Calculated properties

cubic Sc4C3 (I-43d) / r2SCAN / bulk elastic modulus 118 GPa [measured: bulk modulus = 157 GPa]
cubic Hg2Ir2O7 (Fd-3m) / r2SCAN (remark: the magnetic order is undecided) / net spin moment 0.11 μB/atom
monoclinic Co5Ga (C2/m), point defect N_i / r2SCAN / binding energy (BE) of one additional N atom -0.72 eV / effective volume of one added nitrogen atom 3.3 Å³ / change in total magnetic moment of the cell on adding one N atom -2.41 μB
orthorhombic zinc germanium nitride / DD-r²SCANH with spin-orbit coupling / calculated VBM–CBM gap 3.74 eV [measured: band gap = 3.3 eV (orthorhombic)]